First-principles data

Task: estimate the r2SCAN meta-GGA result for LaSi3N5 (P212121).
Answer: free path beyond which half of the heat is carried at 300 K by the Boltzmann equation in r2SCAN 152.9 nm, mean lattice thermal conductivity with one isotope of each element at 300 K by the Boltzmann equation in r2SCAN 7.87 W/(m K) and share of the heat-carrying phonons' scattering that is by four-phonon collisions at 300 K by the Boltzmann equation in r2SCAN 4 %

Task: estimate the r2SCAN meta-GGA result for RbAg2PO4 (I-42m).
Answer: density 5.50 g/cm³, energy above competing phases -7 meV/atom and cohesive energy 4.27 eV/atom

Q: What does r2SCAN meta-GGA give for Ra2AuPb (Fm-3m)?
A: The formation energy is -0.59 eV per atom.

Q: What does r2SCAN meta-GGA give for Co2H (Pn-3m)?
A: The net magnetic moment is 1.02 μB per atom.

Q: What does self-consistent phonons (a learned potential corrected by r2SCAN+rVV10, on DFT's structure as the potential relaxed it when warm) give for Na2LiPr3Cl12 (P3) (temperature: 300)?
A: The lowest static frequency in the superlattice at 300 K by SCPH in a potential corrected to r2SCAN is 34 cm⁻¹, the static frequency of the softest mode that doubles the cell at 300 K by SCPH in a potential corrected to r2SCAN is 34 cm⁻¹, the static frequency of the lowest optical mode at Γ at 300 K by SCPH in a potential corrected to r2SCAN is 46 cm⁻¹, the static frequency of the lowest optical mode at Γ, if it's polar, at 300 K by SCPH in a potential corrected to r2SCAN is 46 cm⁻¹, the anharmonicity σ at 300 K by SCPH in a potential corrected to r2SCAN+rVV10 is 0.38 and the vibrational free energy at 300 K by SCPH in a potential corrected to r2SCAN is -27.3 meV per atom.

Task: estimate the r2SCAN meta-GGA result for CaSnN2 (R-3m).
Answer: hole mass in the heaviest direction 0.856 mₑ and holes' distance to the next band at their edge 0.47 eV

Q: What does r2SCANh give for CaMn2Sb2 (P-3m1)?
A: The band gap by r2SCANh is 0.95 eV and the excess of the least direct gap over the band gap by r2SCANh is 0.95 eV.

Task: estimate the r2SCAN+rVV10 result for MgGa2I4 (C2/m).
Answer: density 4.75 g/cm³, energy above competing phases 64 meV/atom and cohesive energy 2.63 eV/atom

Q: What does r2SCAN+rVV10 give for Ba(IO3)(NO3) (Cm)?
A: The net magnetic moment is 0.00 μB per atom.

Task: estimate the HSE06 hybrid DFT result for Li3CaNbO5 (P1).
Answer: formation energy -2.57 eV per atom

In the lab, Sb2S3 (Pnma) shows a size of the birefringence of 0.61 (stibnite, single crystal, at 610 nm, difference of two measured principal indices) and a refractive index of 4.49 (stibnite, at 589.3 nm, lower of two directional values).
Q: What does r2SCAN, of the electrons alone, at long wavelengths give for stibnite antimony trisulfide (Pnma)?
A: The birefringence is 0.908 and the refractive index is 3.346.

Task: estimate the HSE06+D3 result for In2Se3 (P-3m1).
Answer: net magnetic moment 0.00 μB per atom

Task: estimate the r2SCAN meta-GGA result for MgAu2Ga (Fm-3m).
Answer: density 11.92 g/cm³, energy above competing phases 74 meV/atom, cohesive energy 3.21 eV/atom and states at Fermi level 0.26 per eV per atom

Experiment gives Cu2SiS3 (Cc) a band gap of 2.56 eV (powder).
Q: What does HSE06 hybrid DFT give for monoclinic Cu2SiS3 (Cc)?
A: The calculated band gap is 2.51 eV.

Task: estimate the r2SCAN meta-GGA result for Rb2HgF4 (I4/mmm).
Answer: volume 20.6 Å³ per atom

Task: estimate the DFT (PBEsol) result for BaPd2Sn2 (P4/nmm).
Answer: volume 23.8 Å³ per atom